First-principles data

With LAK, we obtain for MgCr2O4 (Cmcm) a theoretical Eg of 2.88 eV. As measured, MgCr2O4 (Fd-3m) has an optical gap of 1.95 eV (nanostructure, diffuse reflectance).

With hybrid DFT (HSE06), we obtain for Cs2Hg3I8 (Cm) (r2SCAN+rVV10 optimized structure) a theoretical Eg of 2.59 eV.

Calculations on indium monoiodide (Cmcm) (r2SCAN+rVV10 optimized structure) with DD-RSH-CAM with spin-orbit coupling yield a theoretical Eg of 1.40 eV.

Calculations on PbB4O7 (Pmn21) with AM05 yield a theoretical Eg of 4.22 eV.

Calculations on LiAlSi2O6 (C2/c) with HSEsol yield a theoretical Eg of 7.58 eV.

With HSE06 with spin-orbit coupling, we obtain for Rb5Li6B11O22 (C2) (geometry optimized with r2SCAN) a theoretical Eg of 6.09 eV.

Calculations on BSb (F-43m) with HSE06, corrected for spin-orbit coupling yield a theoretical Eg of 1.11 eV.

Calculations on olivine-type Mg2GeSe4 (geometry optimized with r2SCAN) with PBE0 yield a theoretical Eg of 3.11 eV. As measured, Mg2GeSe4 (Pnma) has a band gap of 2.02 eV (orthorhombic, single crystal).